According to r2SCAN, CsCl-type AlRh (ε_[110] = -1%, uniaxial) has a volume of 13.1 A^3/atom.
At the PBEsol+D3(BJ) level, AgAlTe2 (P4_2/m, tetragonal) shows an electron band mass of 0.52 mₑ.
At the mBEEF level, CuTl5Y (P4/mmm, tetragonal) shows an electronic density of states near the Fermi level (within about 0.2 eV) of 0.473 states/eV per atom.
At the PBEsol level, CaO6SeSi (P312, trigonal) (cell parameters taken from CaGeSeO6) (remark: without LO-TO splitting) shows a highest optical phonon frequency at Γ of 731 cm^-1.
At the r2SCAN+rVV10 level, HfPtSSe3 (P3m1, trigonal) (external pressure of 1.5 GPa) shows a softest optical mode frequency at q = 0 (negative if unstable) of 28.85 cm^-1.
At the TM level, Ta3Ni (Pm-3n) shows an electronic density of states near the Fermi level (within about 0.2 eV) of 0.992 states/eV per atom.
At the WC level, C15 Co2Zr (ε = +1.6% along [001], all other strain components zero) shows a computed band gap Eg of 0.00 eV.
According to r2SCAN+rVV10, CdZn3Hg2S5Se (Cm) has a heat of formation of -0.70 eV atom⁻¹.
According to r2SCAN+D4, beta-GaS (ε_[0001] = +1.5%, uniaxial) has a volume of 21.8 A^3/atom. When unstrained GaS (P63/mmc) is measured, the volume is 21.57 Å³/atom (diffraction).
At the PBEsol level, ordered Ca2AsCl0.5Br0.5 (P2/m, monoclinic) shows a heat of formation of -1.65 eV atom⁻¹.
At the SevenNet-l3i5 (machine-learned potential) level, L10 IrMn (P4/mmm, tetragonal) (ε_[001] = +0.75%, uniaxial) shows a highest Γ-point phonon frequency of the simulation cell of 196.9 cm^-1, a total energy per atom referenced to zero strain of 0.507 meV per atom and a stress along the uniaxial loading direction (positive for tension) of 1.661 GPa.
According to r2SCAN+SOC, CaINSr (P-3m1, trigonal) ((0001) biaxial strain, ε = -0.5%) has a volume of 24.6 A^3/atom.
At the HSE06 level, ordered RhBiSe0.5S0.5 (P2_1, monoclinic) shows a mean separation ⟨d⟩ between selenium and its 4 closest neighbors of 2.567 Å and a mean separation ⟨d⟩ between sulfur and its 4 closest neighbors of 2.516 Å.
At the PET-OMat-S+D3(BJ) (machine-learned potential) level, MgTe (R-3m, rhombohedral) (ε = +2% along [11-20], all other strain components zero) (remark: without LO-TO splitting) shows a highest optical phonon frequency at Γ of 253 cm^-1.
According to r2SCAN-L, Heusler AlCu2Ti ((110) biaxial strain, ε = +2%) has a volume of 13.8 A^3/atom. Measurements on unstrained AlCu2Ti (Fm-3m) find a volume of 13.66 Å³/atom (diffraction).
According to r2SCAN, GaN2STi4 (P-6m2, hexagonal) has an intrinsic resistivity at 300 K of 33.4 micro-ohm cm.
According to DD-RSH-CAM, ZnHgIn2F10 (P-1) has a computed band gap Eg of 7.82 eV.
According to rVV10, CdPSb (P3m1, trigonal) has an elastic modulus C33 of 55.37 GPa, an elastic modulus C44 of 18.33 GPa, a polycrystalline Poisson's ratio ν (Hill average) of 0.300, a polycrystalline longitudinal sound velocity of 3.257 km s⁻¹, a polycrystalline transverse sound velocity of 1.741 km s⁻¹ and a Debye temperature from elastic wave velocities of 198.4 K.
At the BEEF-vdW level, Ta2PtCu3 (R-3m) (remark: doubtful: it includes the strain energy of another functional's geometry) shows a heat of formation of 0.00 eV atom⁻¹.
According to optPBE-vdW, ordered Cs0.5Na0.5MgSb0.75As0.25 (I4mm, tetragonal) has a mixing enthalpy with respect to P4mm CsNaMg2Sb2 and P4mm CsNaMg2As2 of 14.21 meV per atom.
At the HSE06+D3(BJ) level, AsBiSe (C2/m, monoclinic) (external pressure of 1.5 GPa) shows a volume of 25.2 A^3/atom.
At the r2SCAN level, ordered In2.5Al0.5N2As (P3m1, trigonal) shows a softest optical mode frequency at q = 0 (negative if unstable) of 25.45 cm^-1.
At the PET-MAD-S 1.6 (machine-learned potential) level, LaZnGa2Al4 (P4/mmm) shows a modulus of rigidity (Hill average) of 38.54 GPa, a VRH-averaged elastic modulus E of 99.67 GPa, an elastic modulus C11 of 118.2 GPa, an elastic modulus C12 of 52.57 GPa, an elastic modulus C13 of 56.38 GPa and an elastic modulus C33 of 164.8 GPa.
At the r2SCAN level, NaGaGeSe2S2 (C2) shows a reciprocal of the direction-averaged inverse hole effective mass of 0.759 mₑ, a highest Γ-point phonon frequency of the simulation cell of 386.0 cm^-1 and a mixing enthalpy with respect to I-4 NaGaGeS4 and I-4 NaGaGeSe4 of -3.137 meV per atom.